We ran r²SCAN on CoPt5 (C2/m) (at 16 GPa) and found that its lattice parameter along the a axis is 8.971 Å, its cell parameter along the b axis is 2.698 Å, its lattice parameter c is 7.646 Å, its density ρ is 20.50 g/cm3, its average nearest-neighbor distance is 2.651 Å and its ⟨d⟩ from the Co site to its 12 NNs is 2.667 Å. We ran PBEsol on Ti3VCrN5 (R3m) (-1% biaxial strain in the (0001) plane) and found that its lattice parameter along the a axis is 2.924 Å, its lattice parameter c is 35.74 Å, its density ρ is 5.958 g/cm3, its average nearest-neighbor distance is 2.058 Å, its minimum distance from Ti to its nearest neighbors is 2.075 Å and its longest Ti–neighbour distance in the first coordination sphere is 2.091 Å. When S2Se4Sn2W (P3m1) (at 3 GPa) is calculated with r²SCAN+rVV10, the lattice parameter along the a axis is 3.598 Å, the lattice parameter c is 17.47 Å, the density ρ is 6.790 g/cm3, the average nearest-neighbor distance is 2.580 Å and the ⟨d⟩ from the W site to its 6 NNs is 2.574 Å. We ran r²SCAN on Nb3Co2Rh (Cm) (at 6 GPa) and found that its lattice parameter along the a axis is 9.377 Å, its cell parameter along the b axis is 5.498 Å, its lattice parameter c is 7.198 Å, its density ρ is 9.762 g/cm3, its average nearest-neighbor distance is 2.601 Å and its minimum distance from Rh to its nearest neighbors is 2.643 Å. We ran r²SCAN on Pt2AgSn4 (R-3m) and found that its lattice parameter along the a axis is 4.411 Å, its lattice parameter c is 27.74 Å, its density ρ is 10.37 g/cm3 and its average nearest-neighbor distance is 2.749 Å. When AlCu3Pt4 (I4/mmm) (-1% biaxial strain in the (001) plane) is calculated with r²SCAN, the lattice parameter along the a axis is 3.943 Å, the lattice parameter c is 13.97 Å, the density ρ is 15.26 g/cm3, the average nearest-neighbor distance is 2.623 Å, the minimum distance from Cu to its nearest neighbors is 2.617 Å and the longest Cu–neighbour distance in the first coordination sphere is 2.788 Å. We ran PBEsol on Co3Mn2Si (Cmmm) (+1.5% biaxial strain in the (001) plane) and found that its lattice parameter along the a axis is 4.006 Å, its cell parameter along the b axis is 12.09 Å, its lattice parameter c is 5.476 Å, its density ρ is 7.883 g/cm3, its average nearest-neighbor distance is 2.401 Å and its minimum distance from Mn to its nearest neighbors is 2.420 Å. We ran r²SCAN on YV2Ru3 (P4/mmm) (at 3 GPa) and found that its lattice parameter along the a axis is 3.005 Å, its lattice parameter c is 10.13 Å, its density ρ is 8.964 g/cm3, its average nearest-neighbor distance is 2.606 Å, its minimum distance from Ru to its nearest neighbors is 2.499 Å and its longest Ru–neighbour distance in the first coordination sphere is 3.005 Å. We ran r²SCAN on Ge3Si10Sn (R3m) (+1% biaxial strain in the (0001) plane) and found that its lattice parameter along the a axis is 3.966 Å, its lattice parameter c is 67.43 Å, its density ρ is 3.349 g/cm3, its average nearest-neighbor distance is 2.393 Å, its minimum distance from Ge to its nearest neighbors is 2.382 Å and its longest Ge–neighbour distance in the first coordination sphere is 2.535 Å. We ran r²SCAN+rVV10 on HgSSn (Cmcm) (at 0.5 GPa) and found that its lattice parameter along the a axis is 3.744 Å, its cell parameter along the b axis is 14.23 Å, its lattice parameter c is 5.846 Å, its density ρ is 7.494 g/cm3, its average nearest-neighbor distance is 2.700 Å and its minimum distance from Hg to its nearest neighbors is 2.923 Å. When MoTa7 (R-3m) is calculated with r²SCAN, the lattice parameter along the a axis is 4.637 Å, the lattice parameter c is 22.87 Å, the density ρ is 15.94 g/cm3, the average nearest-neighbor distance is 2.813 Å, the minimum distance from Mo to its nearest neighbors is 2.797 Å and the longest Mo–neighbour distance in the first coordination sphere is 2.823 Å. We ran r²SCAN on Ag3PSe4 (Pmn21) and found that its lattice parameter along the a axis is 7.953 Å, its cell parameter along the b axis is 7.336 Å, its lattice parameter c is 6.673 Å, its density ρ is 5.719 g/cm3, its average nearest-neighbor distance is 2.373 Å and its minimum distance from Ag to its nearest neighbors is 2.601 Å. We ran r²SCAN on hexagonal Mn3Sn (P63/mmc) and found that its lattice parameter along the a axis is 5.757 Å, its lattice parameter c is 4.599 Å, its density ρ is 7.134 g/cm3 and its average nearest-neighbor distance is 2.827 Å. Experiment gives it a = 5.665, c = 4.533 Å (Ni3Sn (D0_19) type, Mn-saturated at 490-640 C, X-ray diffraction). We ran r²SCAN+D3(BJ) on anorpiment (As2S3) (P-1) and found that its lattice parameter along the a axis is 5.752 Å, its cell parameter along the b axis is 8.807 Å, its lattice parameter c is 10.28 Å, its density ρ is 3.319 g/cm3, its average nearest-neighbor distance is 2.260 Å and its minimum distance from As to its nearest neighbors is 2.253 Å. Measurements on it find a = 5.758, b = 8.717, c = 10.268 Å (single crystal, single-crystal X-ray diffraction, on the paper's own axes). Measurements on As2S3 (phase not stated) find a density of 3.5 g/cm³. We ran r²SCAN on Ni4B3 (Pnma) (at 3 GPa) and found that its lattice parameter along the a axis is 11.80 Å, its cell parameter along the b axis is 2.969 Å, its lattice parameter c is 6.492 Å, its density ρ is 7.802 g/cm3, its average nearest-neighbor distance is 1.979 Å and its minimum distance from Ni to its nearest neighbors is 2.001 Å. Experiment gives Ni4B3 (Pnma) a = 11.954, b = 2.982, c = 6.568 Å (diffraction, on the paper's own axes). Experiment gives Ni4B3 (o-Ni4B3, orthorhombic, Pnma) at ambient pressure a density of 7.55 g/cm³. We ran PBEsol on K2PuCl6 (C2/m) and found that its lattice parameter along the a axis is 12.62 Å, its cell parameter along the b axis is 7.158 Å, its lattice parameter c is 7.363 Å, its density ρ is 3.289 g/cm3, its average nearest-neighbor distance is 2.691 Å and its β (conventional cell) is 125.7 deg. Experiment gives it b = 7.611 Å (powder X-ray diffraction, on the paper's own axes).